Benchmark for NaSrCrF6 (P21/c)

### Volume
| source | value | notes |
|---|---|---|
| r²SCAN+U | 13.7 Å³/atom | calculated |
| measured | 13.76 Å³/atom | diffraction |